Compound; Symmetry; System; Method; Remark; Result; experimental value
Ba₂Ta₂O₇; Imma; -; r2SCAN; -; bulk modulus 156 GPa; -
Ni₃Sn₄; C2/m; -; PBEsol; -; bulk modulus 116 GPa; -
KAgBi₂O₄; C2/m; -; r²SCAN+rVV10; -; "modulus of rigidity 20 GPa; modulus of elasticity 52 GPa"; -
Ba₄BiS₂; Cmcm; -; LDA; -; "modulus of rigidity 16 GPa; modulus of elasticity 41 GPa"; -
Pb₂Sb₂Te₅; P-3m1; (0001) surface; r²SCAN+rVV10; -; E_surf 0.16 J m-2; -
IrBe; Pm-3m; -; RPBE; -; H adsorption energy (RPBE) -0.53 eV; -
CaGaN; P4/nmm; -; PBEsol; -; enthalpy of formation -0.80 eV/atom; -
BaAu₂SnS₄; C222₁; (010) surface; r²SCAN+rVV10; -; E_surf 0.48 J m-2; -
Gd₂Si; I4/mcm; -; r2SCAN; -; cell volume per atom 25.9 Å³ per atom; -
Ba₃Zn₂Ga; C2/c; -; PBEsol; -; total magnetic moment per atom 0.00 μ_B/atom; -
C11b Hf₂Cu; -; (110) surface; r2SCAN; on (110), next to Hf; final-state energy for H₂O dissociation onto adjacent sites (r2SCAN) -3.84 eV; -
NaLi₂LaBi₂; P-3m1; interstitial zinc atom (Znᵢ); r²SCAN+rVV10, against HSE06's band edges; -; "donor ionisation energy (EC − ED) 0.22 eV; depth of the defect's deepest level from the nearer band edge 0.22 eV"; -
YRuIn₅; P4/mmm; -; r2SCAN; -; bulk modulus 80 GPa; -
Lu₂ZrO₅; C2/c; -; the study of doping limits (r²SCAN, against HSE06's band edges); -; "E_pin(p-type) − E_VBM 2.17 eV; n-type doping limit below the conduction band minimum 0.845 eV"; -
InN; F-43m; (331) surface; r2SCAN; -; E_surf 1.83 J m-2; -
TiNb₂B₄; Immm; -; r2SCAN; -; "modulus of rigidity 226 GPa; modulus of elasticity 530 GPa"; -
PrTh₄N₅; I4/m; neutral nitrogen vacancy (V_N), in the nitrogen-rich limit; r2SCAN; -; E_f 4.13 eV; -
CuMg₂GaS₄; Pmn2₁; -; r²SCAN+U, scaled to measurement; relaxed in a mixed state, so perhaps too high; Mn²⁺ emission energy (r2SCAN+U) 2.31 eV; -
Cd4ZnSe5; I-4m2; -; r²SCAN+rVV10; -; cell volume per atom 27.1 Å³ per atom; -
MnGa₂F₆; Pnma; -; r2SCAN; -; "maximum local magnetic moment 4.21 Bohr magnetons; saturation magnetization 0.00 T; ferromagnetic stabilization energy relative to the lowest competing magnetic order -4 meV per magnetic atom"; -
Ag₃V₄O₁₂; P2/c; -; r2SCAN; -; bulk modulus 44 GPa; -
Cd4TeSe3; Pmm2; neutral Cd vacancy, Cd-rich; r²SCAN+rVV10; -; E_f 2.81 eV; -
MnPtO4; P21/c; -; HSE06; -; calculated bandgap 1.62 eV; -
Ga₂GeO₅; Cmcm; -; r2SCAN; -; cell volume per atom 10.7 Å³ per atom; -
Nb₃W(PO₄)₆; R3; -; r2SCAN; -; total magnetic moment per atom 0.09 μ_B/atom; -
ZrMoN; P4/nmm; -; r2SCAN; -; bulk modulus 257 GPa; -
Mg2PN3; Cmc21; -; HSE06+D3; -; cell volume per atom 10.4 Å³ per atom; volume = 10.87 Å³/atom (diffraction)
Pd4ZnSi; Pnma; (103) surface; RPBE; -; E_surf 1.12 J m-2; -
Cs2HfSe3; Cmcm; (311) surface; r²SCAN+rVV10; -; E_surf 0.31 J m-2; -
Os₁₆Ga₄₈O; Fmmm; treated as non-magnetic; r2SCAN; -; "density ρ 9.32 g/cm3; cohesion energy 4.44 eV/atom; DOS at the Fermi level 0.248 per eV per atom"; -
Ba₅Ti₂N₆; P-1; (001) surface; r2SCAN; -; E_surf 0.48 J m-2; -
La8Hf15Ir16Pt; P-4m2; -; r2SCAN; -; bulk modulus 138 GPa; -